{"formula": "CsYZnSe3", "sg": "Cmcm", "xc": "DFT-PBEsol", "formation energy from the elements [eV/atom]": -1.43}
{"formula": "chalcopyrite zinc germanium phosphide", "xc": "MS2", "formation energy from the elements [eV/atom]": -0.21, "experimental value": "formation enthalpy -96.7 kJ/mol"}
{"formula": "YAu2", "sg": "I4/mmm", "xc": "DFT-PBEsol", "formation energy from the elements [eV/atom]": -0.88, "experimental value": "formation enthalpy -0.8768 eV/atom (high-temperature direct synthesis calorimetry)"}
{"formula": "lanthanum oxysulfate (La₂O₂(SO₄))", "sg": "#15", "xc": "SCAN", "formation energy from the elements [eV/atom]": -3.01}